compound	space group	measured	method	result
SrAu₄ZnAl₂	R3̄m	-	DFT-r2SCAN	magnitude of the Zn quadrupole coupling constant 6.18 MHz; max. NQR freq. (Zn) 1.85 MHz; Vzz(Al) 1.36 ×10²¹ V/m²; asymmetry parameter of the electric field gradient at Al 0.00; magnitude of the Al quadrupole coupling constant 4.82 MHz; max. NQR freq. (Al) 1.45 MHz
Fr2NaCuF6	Fm-3m	-	DFT-r2SCAN	electron effective mass 7.70 m0
Pb2BiVO6	P21/c	Pb2BiVO6 (Pc): volume = 16.36 Å³/atom (diffraction)	r2SCAN+rVV10	volume 16.0 Å^3/atom
PbSnVCl₆	P3̄1c	-	r2SCAN+U+rVV10	theoretical energy gap 2.33 eV
La2NiTe	R-3m	-	r2SCAN+rVV10	formation energy -0.94 eV atom⁻¹
RbTlCO₃	C2/m	-	DFT-HSE06	theoretical smallest valence-to-conduction band separation at the same k-point 3.85 eV; bandgap calculated with spin–orbit coupling (SOC) 3.74 eV; theoretical direct band gap with SOC 3.77 eV
Pt3Cu7	C2/m	-	DFT-r2SCAN	C11 293 GPa; C12 166 GPa; C13 124 GPa; C22 247 GPa; C23 172 GPa; C33 291 GPa
La3Ga5	Cmcm	-	DFT-r2SCAN	per-atom electron population of the occupied Ga(4p) states 2.0; centroid of the occupied Ga 4p PDOS (EF = 0) -2.16 eV
CaYIn₂	P4/mmm	-	DFT-r2SCAN	minimum yttrium–indium bond distance d_min 3.26 Å; minimum calcium–indium bond distance d_min 3.31 Å
Ni2PdPtGe2	P4mm	-	DFT-r2SCAN	ρλ figure of merit along the worst transport axis 33.0 ×10⁻¹⁶ Ω m²
usovite-type Ba₂CaCuCr₂F₁₄	-	-	r2SCAN+U	theoretical smallest valence-to-conduction band separation at the same k-point 2.47 eV
Rb₂PoBr₂Cl₄	I4/m	-	DFT-HSE06	theoretical energy gap 3.65 eV
Sc₂MgAl	P4/mmm	-	DFT-r2SCAN	formation energy -0.26 eV atom⁻¹
KLiMn₂F₆	R3	-	DFT-HSE06	theoretical energy gap 5.24 eV
NaHg₂AlF₈	C2/m	-	DFT-r2SCAN	magnitude of the Al quadrupole coupling constant 4.52 MHz; max. NQR freq. (Al) 1.29 MHz
SrMo2O5(SeO3)2	P-1	-	r2SCAN+rVV10	average Bader volume per Sr atom 17.0 Å3; average Bader volume per Mo atom 9.2 Å3; average Bader volume per Se atom 14.9 Å3; average Bader volume per O atom 14.8 Å3